DFT results

| compound | space group | case | experiment | functional | remark | E_form [eV per atom] |
|---|---|---|---|---|---|---|
| PdPtGeSi | Pm | - | - | r²SCAN | doubtful: it includes the strain energy of another functional's geometry | -0.53 |
| Ba₃ZrHf₂O₉ | No. 164 | - | - | GGA-PBEsol | - | -3.41 |
| SrCeO₃ | No. 156 | - | SrCeO3 (Pnma): formation enthalpy = -1687 kJ/mol (298.15 K, solution calorimetry in HCl + KI) | GGA-PBEsol | - | -3.20 |
| MgFe₄As₁₀ | No. 160 | - | - | GGA-PBE | - | 0.20 |
| NbMo₂CN₂ | No. 156 | - | - | GGA-PBEsol | doubtful: it includes the strain energy of another functional's geometry | -0.64 |
| Os2Si3 | P-4c2 | - | Os2Si3 (Pbcn): formation enthalpy = -49.5 kcal/mol (298 K) | PET-OMat-S+D3(BJ) (machine-learned potential) | - | -0.48 |
| SnO₂ | No. 227 | - | SnO2 (tetragonal, P42/mnm): formation enthalpy = -580.7 kJ/mol, or -2.006 eV/atom (298 K) | GGA-PBE | - | -1.21 |
| Hf₂ZrTiN₄ | No. 65 | - | - | GGA-PBEsol | - | -1.89 |
| AgCu₂Sn | No. 160 | - | - | GGA-PBEsol | - | 0.06 |
| WCrB8 | C2/m | - | - | PET-OMat-S (machine-learned potential) | - | -0.16 |
| 2H-SiC | - | started as wurtzite | SiC (cubic, beta, F-43m): formation enthalpy = -65.3 kJ/mol (298.15 K) | PBE+D3 | - | -0.29 |
| InGa3Al2N6 | Cm | - | - | PET-MAD-S 1.6 (machine-learned potential) | - | -0.87 |
| Sn₃Ge₂Si | No. 156 | - | - | LDA | - | 0.08 |
| W2SSe3 | P-3m1 | - | - | PBE+D3(BJ) | - | -0.64 |
| TiTaGe₄ | No. 22 | - | - | revPBE | - | -0.25 |
| ZnTe | No. 186 | started as P63mc (form 1) | ZnTe (F-43m): formation enthalpy = -119.3 kJ/mol (298 K) | GGA-PBEsol | - | -0.39 |
| Fe₂Ni | No. 139 | started as I4/mmm | - | WC | - | -0.01 |
| PbSrF₄ | No. 166 | - | - | r²SCAN | doubtful: it includes the strain energy of another functional's geometry | -3.38 |
| wurtz-stannite AgCd₂GaS₄ | - | - | - | SCAN | doubtful: the cell isn't fully relaxed | -0.69 |
| Zn₈Se₇Te | No. 160 | - | - | PET-OMat-S (machine-learned potential) | - | -0.67 |
| RuRhNi | No. 156 | - | - | PET-OMat-S (machine-learned potential) | - | 0.09 |
| W₃MoSe₈ | No. 25 | - | - | PBE+D3(BJ) | - | -0.59 |
| Mg₄Tm₂ErNi₄ | No. 71 | - | - | GGA-PBE | - | -0.09 |
| Cs₂CuAlI₆ | No. 123 | - | - | GGA-PBEsol | doubtful: it includes the strain energy of another functional's geometry | -1.02 |
| GeSc₂Te₄ | No. 160 | - | - | SevenNet-0 (machine-learned potential) | doubtful: it includes the strain energy of another functional's geometry | -0.91 |
| ZrMoSe₅ | No. 107 | - | - | GGA-PBE | - | -0.28 |
| BaGe | No. 194 | started as wurtzite | - | GGA-PBE | - | 0.20 |
| Ir₃Ni₅Ge₂Si₆ | No. 6 | - | - | GGA-PBE | - | -0.50 |
| Sr₂ZnN₂ | No. 139 | - | - | LDA | doubtful: it includes the strain energy of another functional's geometry | -0.83 |
| Pb₂HfSnO₆ | No. 123 | - | - | WC | doubtful: it includes the strain energy of another functional's geometry | -1.98 |
| HfTiSi₂ | No. 47 | - | - | r²SCAN | - | -0.46 |
| CoCuAl₂ | No. 123 | - | - | GGA-PBEsol | - | -0.43 |